At the AM05+U level, MgCd2ZnTe4 (R3m) shows an electron effective mass m* of 0.09 m_e.
At the r²SCAN+D3(BJ) level, Cu2GeCl6 (R-3) shows a formation energy per atom of -0.81 eV per atom.
According to HSE06, Cs4Na2AsP (P-6m2) (remark: doubtful: it relaxed to a cell whose proportions differ from the given one's by over 8%) has a lowest Γ-point phonon frequency excluding acoustic modes (imaginary reported as negative) of 14.73 cm-1.
At the HSE06 level, K2GaH5 (P4/mmm) shows a calculated band gap E_g of 2.06 eV.
At the r2SCAN level, Li5Pd (P-62m) (keeping the Mg5Pd lattice) shows a ⟨d_NN⟩ of 2.856 Å and a mean Li-site bond distance (CN = 12) of 3.035 Å.
According to PET-OMAD-S (machine-learned potential), RbYS2 (R-3m) (at p = 1 GPa) has a V/N of 25.8 A^3/atom. Experiment gives RbYS2 (R-3m) at ambient pressure a volume of 26.95 Å³/atom (302 K, diffraction).
At the r2SCAN level, LaYGe2 (Amm2) shows a V/N of 25.0 A^3/atom.
At the PBEsol level, NbVFe (Imma) ((010) biaxial strain, ε = -2.4%) shows a density of states within about 0.2 eV of the Fermi energy of 1.178 states/eV per atom, a strain energy of 20.55 meV atom⁻¹ and a mean biaxial stress (tension positive) of -10.61 GPa.
According to PBEsol, SrHfCuAs2 (I-4m2) has a K_0 of 65 GPa.
At the HSE06 level, Ta5Ru (C2/m) (uniaxial strain ∥ [010]: +1.5%) shows a density of states within about 0.2 eV of the Fermi energy of 0.544 states/eV per atom, a strain energy of 2.800 meV atom⁻¹ and a uniaxial stress (+ tensile, − compressive) of 3.361 GPa.
According to r2SCAN, FeRh2In (P4/mmm) (uniaxial strain ∥ [100]: -1.5%) has a density of states within about 0.2 eV of the Fermi energy of 0.507 states/eV per atom, an average Fermi velocity of 3.727 10⁵ m/s, a near-E_F spin polarization of -36.13 %, a maximum site-projected spin moment of 3.477 μ_B, a strain energy of -0.319 meV atom⁻¹ and a uniaxial stress (+ tensile, − compressive) of -0.718 GPa.
At the LDA level, SrMgS2O8 (R-3) (remark: doubtful: it includes the strain energy of another functional's geometry) shows a formation energy per atom of -2.46 eV per atom.
According to r²SCAN+SOC, Mg6SnAl (P4/mmm) (keeping the Mg6GaAl lattice) (remark: doubtful: the k-mesh, or the interpolation on it, may be too coarse) has a density of states within about 0.2 eV of the Fermi energy of 0.383 states/eV per atom.
At the PBEsol level, LaCu5F8 (I-4m2) (remark: without LO-TO splitting) shows a highest Γ-point phonon frequency of 538 cm-1.
According to HSE06, alpha-diplatinum silicide ((100) biaxial strain, ε = -1.2%) has a V/N of 15.2 A^3/atom. As measured, unstrained Pt2Si (I4/mmm) has a volume of 15.49 Å³/atom (diffraction).
At the HSE06 level, Ba3CaAu (Pm-3m) shows a density of states within about 0.2 eV of the Fermi energy of 0.782 states/eV per atom.
At the LDA level, Nb3Mo5 (Amm2) (remark: doubtful: it includes the strain energy of another functional's geometry) shows a formation energy per atom of -0.08 eV per atom.
At the PBEsol level, Hf5Ag (P4/mmm) shows a formation energy per atom of -0.02 eV per atom.
According to MACE-MPA-0 (machine-learned potential), Co2AlSi (Fm-3m) ((110) biaxial strain, ε = -0.8%) has a strain energy of 1.922 meV atom⁻¹ and a mean biaxial stress (tension positive) of -3.644 GPa.
According to PBEsol, Hf2Si3C4Ge (R3m) (at 6 GPa) has a lowest Γ-point phonon frequency excluding acoustic modes (imaginary reported as negative) of 27.53 cm-1.
According to MS-PBEl, TiRu3 (Pm-3m) has a formation energy per atom of -0.20 eV per atom.
According to vdW-DF-cx, LiZrIrSn (F-43m) has a formation energy per atom of -0.76 eV per atom.
At the SevenNet-l3i5 (machine-learned potential) level, Hf2ZrN4 (C2/m) shows a formation energy per atom of -1.67 eV per atom.
At the PBEsol level, HfZr2AlC4 (Pmmm) shows a room-temperature resistivity of 26.8 uOhm cm.